[WC] CaZnSi2N4 in I-4 (remark: doubtful: it includes the strain energy of another functional's geometry): formation energy = -1.01 eV/atom
[DFT-PBEsol] BaPdNiGa in R3m: density of states within about 0.2 eV of the Fermi level = 0.518 states/eV per atom, mean Fermi velocity = 4.306 10⁵ m/s, shear modulus (Hill average) = 22.92 GPa, Young's modulus (Hill average) = 61.07 GPa, elastic constant C11 = 119.0 GPa, elastic constant C12 = 53.94 GPa
[r²SCAN+D3(BJ)-ATM] BaPtAs2O8 in C2/m: theoretical smallest direct gap = 2.170 eV
[SevenNet-0 (machine-learned potential)] ScBiAs2O8 in Pnc2: transverse speed of sound in a polycrystal = 2.501 km/s, elastic Debye temperature = 362.4 K
[PET-MAD-S 1.6+D3(BJ) (machine-learned potential)] CuAlS2 in P-4m2, pressure: 6 GPa: volume = 17.0 Å³/atom; vs expt.: CuAlS2 (I-42d) at ambient pressure: volume 18.38 Å³/atom (diffraction)
[HLE17] FeCd3Se4 in P-42m: largest spin moment on one atom = 3.384 μB
[TASK] Al5P4As in I-4m2, at 1 GPa: theoretical smallest direct gap = 2.520 eV
[AK13] LiCd2AlS4 in I-42m: mean electronic relative permittivity = 4.058, long-wavelength refractive index (mean over directions) = 2.014, birefringence (extraordinary less ordinary index) = 0.016